Simulation summary

Formula & Symmetry & Case & Theory & Result & expt. \\
\hline
NbMo$_{2}$O$_{8}$ & Cm, No. 8 & - & r2SCAN+rVV10 & magnetic moment per atom 0.00 μB/atom & - \\
HfTi$_{2}$TaNbC$_{5}$ & Cm, No. 8 & - & r2SCAN meta-GGA & modulus of rigidity (G) 212 GPa; tensile modulus 510 GPa & - \\
Y$_{3}$NiSn$_{3}$ & C2/m, No. 12 & - & r2SCAN meta-GGA & lowest antisite pair formation energy 1.65 eV & - \\
Cs$_{2}$Sr$_{3}$Ti$_{4}$O$_{11}$(OH)$_{2}$ & Fmm2, No. 42 & - & r2SCAN+rVV10 & atomic volume 13.0 A^3/atom & - \\
TaN & Amm2, No. 38 & - & r2SCAN meta-GGA & B$_{0}$ 344 GPa & TaN (phase not stated): bulk modulus = 288 GPa \\
BeWN$_{2}$ & P6$_{3}$mc, No. 186 & - & r2SCAN meta-GGA & B$_{0}$ 307 GPa & - \\
Fe$_{8}$Ga (5$\bar{4}$$\bar{1}$3) surface & R$\bar{3}$, No. 148 & - & r2SCAN meta-GGA & surface formation energy 2.47 J/m² & - \\
LiCu$_{3}$Sn$_{2}$O$_{6}$ & C2/m, No. 12 & - & r2SCAN meta-GGA & modulus of rigidity (G) 44 GPa; tensile modulus 116 GPa & - \\
AgNi$_{2}$CoO$_{6}$ (131) surface & C2/m, No. 12 & spin polarisation off & r2SCAN+U+rVV10 & surface formation energy 1.46 J/m² & - \\
D019 Mn$_{3}$Sn & - & - & r2SCAN meta-GGA & maximum local magnetic moment 3.90 μB; magnetisation μ$_{0M}$ 0.00 T; absolute spin polarisation at the Fermi level 0.00 %; energetic preference for ferromagnetism over the lowest-lying alternative ordering -37 meV per magnetic atom & ordered moment = 3 μB (hexagonal, AB-stacked breathing kagome, for Mn, neutron diffraction) \\
Lu$_{2}$Zr$_{11}$C$_{12}$ & P$\bar{1}$, No. 2 & - & r2SCAN meta-GGA & modulus of rigidity (G) 150 GPa; tensile modulus 359 GPa & - \\
Co3RuPd2 & P21/m & - & PBEsol, quasi-harmonic to first order & direction-averaged linear CTE at room temperature from PBEsol 10.5 ppm/K; mean linear CTE (300–1000 K, PBEsol) 11.0 ppm/K; Grüneisen γ (PBEsol, 300 K) 2.16; thermal pressure coefficient αK_T at room temperature (PBEsol) 6.98 MPa/K & - \\
CuNbO$_{3}$ & C2/m, No. 12 & - & r2SCAN meta-GGA & formation energy per atom -2.15 eV per atom & - \\
Ca3MgO & Pm-3m & - & r2SCAN meta-GGA & calculated density 2.19 g/cm3; signed distance to the hull of all other phases (positive above) 84 meV/atom; atomization energy per atom 3.40 eV per atom; total DOS at the Fermi energy 0.52 per eV per atom & - \\
Tm6Ni13Zn3 & C2/m & no spin & r2SCAN meta-GGA & formation energy per atom -0.37 eV per atom & - \\
Ni21Cd5In9Sb7 & P-6 & (0001) surface, slab: large & r2SCAN meta-GGA & DFT-r2SCAN adsorption energy of atomic hydrogen -0.78 eV; DFT-r2SCAN adsorption energy of atomic sulfur -1.27 eV; hydrogen adsorption energy minus sulfur adsorption energy with the r2SCAN meta-GGA functional 0.48 eV & - \\